Computed values

Q: What does r2SCAN+rVV10 give for one CH4 molecule in SiOCN glass (H atomic fraction 11%, model stoichiometry Si$_{40}$O$_{40}$N$_{18}$C$_{10}$H$_{14}$) (remark: not checked against measurements; the glass is a bond-switching model)?
A: The solution energy at the most stable site (relative to the free gas, negative if bound, median of 5 cells) is -0.37 eV and the ΔE$_{sol}$ with ZPE (most stable site, relative to the free gas, < 0 if bound, median of 5 cells) is -0.33 eV.

Task: estimate the optB88-vdW//rev-vdW-DF2 result for the surface reaction SiH$_4$* + Br* → SiH$_3$* + HBr* on the Si-terminated (112) surface of tetragonal WSi$_2$ (remark: the same calculation in rev-vdW-DF2 missed its lab check).
Answer: activation barrier with respect to the separately adsorbed reactants 1.43 eV

Q: What does HSE06+rVV10 on r2SCAN+rVV10 geometries give for one Ag atom on free-standing monolayer 1H-WS2 with O in place of one S of the upper face (remark: the same calculation in r2SCAN+rVV10 missed its lab check)?
A: The adsorption energy at the most stable site, relative to the isolated atom (positive = bound) is 0.59 eV, the transition-state energy for penetration relative to the free atom is 6.35 eV, the energy at the global minimum site vs. adatom on the pristine sheet is -0.02 eV and the saddle-point energy for permeation through the sheet, relative to an adatom on the pristine sheet is 6.91 eV.

Task: estimate the DFT-r2SCAN result for the (211) facet of CaF$_2$ (space group Fm$\bar{3}$m, #225) (fluorite-type structure, 15.5 Å slab, relaxed in the 1×1 cell, cut between atomic planes 1.11 Å apart, with Ca and F outermost on both sides, for the outermost F atom) (remark: may depend on the slab's thickness).
Answer: out-of-plane displacement Δz from the bulk site (positive outward) 1.04 angstrom, magnitude of the lateral shift from the unrelaxed bulk position 2.78 angstrom, Bader charge -0.85 e and minimum F-Ca distance 2.216 angstrom

Q: What does DFT-r2SCAN give for S-phase Al$_2$CuMg?
A: The cell parameter a is 3.980 angstrom, the b is 9.2258 angstrom and the lattice constant c is 7.0678 angstrom.
Measurements on it find a = 4.012, b = 9.265, c = 7.124 Å (diffraction, on the paper's own axes).

Q: What does RPBE ΔSCF on r2SCAN+rVV10 geometries give for a surface C atom (bonded to 6 Ta; 2.2 Å below the surface's top heavy atom; one of 13 alike) of bare TaC(100) surface (remark: its lab check passed, but had no case like this)?
A: The C 1s XPS peak position on a Fermi-referenced binding-energy scale calibrated with one measured line is 283.45 eV and the ΔBE(C 1s) vs. the substrate peak is 0.24 eV.

Task: estimate the ωB97X-D3(BJ) result for gaseous Zr(SiH3)4⁺ (doublet, rearranged, cation of: tetrakis(silyl)zirconium).
Answer: net Hirshfeld charge on the Zr atom 0.44 e and Hirshfeld N$_α$ − N$_β$ for the Zr atom 0.72

Q: What does DFT-r2SCAN give for interstitial F diffusion in Mo (space group Im$\bar{3}$m, #229) (remark: not checked against measurements)?
A: The E$_m$ (3D diffusion, without ZPE) is 0.19 eV and the ZPE-corrected migration barrier for 3D diffusion is 0.17 eV.

Task: estimate the a mean-field microkinetic model on optB88-vdW//rev-vdW-DF2 (worse than guessing on published processes) result for thermal ALD of NbSi2 on Si-terminated NbSi2(10-12) from NbI5, then SiHCl3, then H2 (doses: 10 Pa for 2 s then 100 Pa for 10 s then 100 Pa for 10 s, with 5 s purges) (remark: this model missed its lab check; saturation is unsure, as dense layers rebuild the surface; etching; that may be false, as this functional puts deposition too far uphill; the amount may depend on the film's assumed reach; the outcome rests on a by-product's vapour pressure, which is very unsure).
Answer: net Nb atom uptake per ALD cycle at 200 °C -5.0 atoms/nm² and net Si atom uptake per ALD cycle at 200 °C -10 atoms/nm²

Q: What does optB88-vdW//rev-vdW-DF2 give for CNH(ads) → NH(ads) + C(ads) on W(110) (remark: the same calculation in rev-vdW-DF2 missed its lab check)?
A: The forward activation barrier from the adsorbed reactant is 0.87 eV.

Q: What does DFT-HSE06 give for a F-for-O substitution adjacent to a vacancy on the Hf sublattice in ferroelectric orthorhombic HfO$_2$ (lowest-energy configuration for each charge state) (remark: not checked against measurements)?
A: The defect relaxation volume in charge state -1 at E$_F$ = E$_{VBM}$ is 4.9 Å3, the trace of the relaxation volume tensor for q = -1, E$_F$ at the CBM is 3.5 Å3, the linear strain dependence of the formation energy under in-plane biaxial tension on (001), defect charge -1, Fermi level pinned at the valence band edge is 1 meV/% and the formation energy strain slope, uniaxial tension ∥ [100], q = -1, E$_F$ − E$_{VBM}$ = 0 is 64 meV/%.

Q: What does PBE0-D3(BJ) give for gaseous NiCl2(tmeda) (tmeda: tetramethylethylenediamine)?
A: The coordination bond length Ni-Cl, central atom to ligand is 2.202 angstrom, the coordination bond length Ni-N, central atom to ligand is 2.087 angstrom, the intrinsic atomic orbital partial charge on the central nickel is 1.17 e and the Bader charge of the central Ni atom is 1.11 e.

Task: estimate the DFT-r2SCAN result for an In atom (bonded to 5 O; 3.25 Å from the defect) at an O vacancy holding two H (charge 0; as two H on metals; the missing O was bonded to 2 Ga and 2 Zn; nearest metals Ga at 1.8 Å, Zn at 2.1 Å, Ga at 2.7 Å, Zn at 2.7 Å and Zn at 3.6 Å) in underdense amorphous InGaZnO$_4$ of density 5.24 g/cm³ (remark: not checked against measurements; a learned potential made the glass; includes a lasting rearrangement of the glass; with the core hole its sign may differ).
Answer: In 1s binding energy shift in the initial-state approximation, relative to the In mean in the pristine film -0.30 eV and In 1s binding energy shift without final-state effects, relative to the same atom in the absence of the defect 0.11 eV

Q: What does DFT-r2SCAN give for P on In's site in wurtzite InN (space group P63mc) (charge +2)?
A: The on-site IFC of P (isotropic) is 30.0 eV/Å².

Task: estimate the r2SCAN+rVV10 with PBEsol's Born charges and ε∞ result for Zr-substituted perovskite CaTiO$_3$ (5 Zr on Ti sites per 8 formula units) (single-domain crystal at 0 K modeled by one zero-stress SQS, strain held fixed, space group P1, pseudocubic lattice constants a ≤ b ≤ c) (remark: this method missed its lab check; the cell is polar, so this may be a frozen ferroelectric's response; r2SCAN+rVV10 overestimates undoped CaTiO3's permittivity).
Answer: orientationally averaged static dielectric constant 43.5, zero-frequency relative permittivity along a 45.0, static relative permittivity along the b axis 50.4 and static permittivity parallel to the c axis 35.0

Q: What does HSE06 on r2SCAN+rVV10 geometries give for In-doped zinc-blende Ga$_{0.75}$Sc$_{0.25}$N (8.33% of cations replaced) (zero external stress, random alloy modelled by one Ga$_{32}$Sc$_{12}$In$_4$N$_{48}$ SQS) (remark: not checked against measurements)?
A: The ΔE vs. wurtzite (B4) is 57.6 meV per formula unit.